DFT results

According to r²SCAN+SOC, LaNi2P2 (I4/mmm) has a volume per atom of 15 Å³ per atom. In experiments on it, the volume is 15.47 Å³/atom (diffraction).

At the PET-OMat-S (machine-learned potential) level, HgSn2ZnTe4 (C2/m) shows a volume per atom of 29 Å³ per atom.

At the HSE06 level, IrPdGeSi (Pmn21) shows a volume per atom of 15 Å³ per atom.

At the HSE06 level, MgLiCuZn (F-43m) shows a volume per atom of 16 Å³ per atom.

According to SG4, Mg2HgZn5Te8 (P3m1) has a volume per atom of 30 Å³ per atom.

At the PET-OMat-S (machine-learned potential) level, TiSi3C4 (Amm2) (+2% biaxial strain parallel to (001)) shows a volume per atom of 11 Å³ per atom.

At the AM05 level, chalcopyrite MgSiP2 shows a volume per atom of 21 Å³ per atom. In the lab, it shows a volume of 20.65 Å³/atom (diffraction).

According to r2SCAN, MgMo2Pt3 (P4/mmm) has a volume per atom of 15 Å³ per atom.

At the r2SCAN level, Sn3Si7 (I-4m2) (-0.5% biaxial strain in the (001) plane) shows a volume per atom of 24 Å³ per atom.

According to r²SCANh, Hg3Zn3S4Te2 (Cm) has a volume per atom of 25 Å³ per atom.

At the r2SCAN level, Ti4MoWC4 (Pm) (+1.5% biaxial strain parallel to (001)) shows a volume per atom of 12 Å³ per atom.

According to MACE-MPA-0 (machine-learned potential), CsBiS2 (R3m) has a volume per atom of 32 Å³ per atom.

At the PBEsol level, MgRuAs (P-62m) shows a volume per atom of 15 Å³ per atom.

According to N12, TiPdZn2 (Imm2) has a volume per atom of 14 Å³ per atom.

According to PBEsol, BaAu2P4 (Fddd) (+1% biaxial strain in the (010) plane) has a volume per atom of 22 Å³ per atom. In the lab, unstrained BaAu2P4 (Fddd) shows a volume of 22.54 Å³/atom (293 K, diffraction).

According to HSE06, LaZrCo2Ge2 (P-3m1) has a volume per atom of 18 Å³ per atom.

At the r2SCAN level, Mg4TaNbN6 (C2) shows a volume per atom of 10 Å³ per atom.

At the LAK level, Ni5GaAs (P4/mmm) shows a volume per atom of 13 Å³ per atom.

According to PET-OMAD-S (machine-learned potential), HgIn2Te2Se2 (P2) has a volume per atom of 32 Å³ per atom.

According to EAM (force field), MgPd3Pt2 (P-3m1) has a volume per atom of 16 Å³ per atom.

According to HSE06, Ca3Ta2O8 (R-3m) has a volume per atom of 15 Å³ per atom.

According to PET-OMAD-S (machine-learned potential), RbScO2 (P63/mmc) has a volume per atom of 14 Å³ per atom. Measurements on it find a volume of 14.63 Å³/atom (diffraction).

At the PBEsol level, RbCl2F (P4/mmm) shows a volume per atom of 27 Å³ per atom.

At the r2SCAN level, InGaAs2O8 (Immm) shows a volume per atom of 10 Å³ per atom.

According to LDA, Zr2PSeS (P2/m) has a volume per atom of 20 Å³ per atom.

According to r2SCAN, SrCaMgSe3 (C2/c) has a volume per atom of 26 Å³ per atom.

According to PET-MAD-S 1.6+D3(BJ) (machine-learned potential), IrTeI (P3m1) has a volume per atom of 27 Å³ per atom.

At the WC level, zinc-blende HgTe shows a volume per atom of 35 Å³ per atom. Experiment gives it a volume of 33.70 Å³/atom (diffraction).

At the vdW-DF3-opt2 level, Ca4SiGeO8 (F222) shows a volume per atom of 14 Å³ per atom.

According to PET-OMat-S (machine-learned potential), AgSb3 (P4/mmm) has a volume per atom of 25 Å³ per atom.

At the HSE06 level, LiIrS2 (R-3m) shows a volume per atom of 16 Å³ per atom.

At the r2SCAN level, Ni2Ag5 (C2/m) shows a volume per atom of 15 Å³ per atom.